Calculated properties

| crystal | space group | method | remark | result | experiment |
|---|---|---|---|---|---|
| orthorhombic Ga5NP4 | #44 | DFT (PBEsol) | doubtful: the gap is so narrow that the bands may be inverted | directional harmonic mean hole mass ⟨1/mh*⟩⁻¹ 0.335 mₑ | - |
| triclinic barium bismuth niobium oxide (Ba2BiNbO6) | #2 | HSE06 hybrid DFT | - | calculated min. direct gap 3.115 eV | Ba2BiNbO6 (double perovskite, R-3): smallest direct gap 3.24 eV (film, UV-vis transmission and reflection) |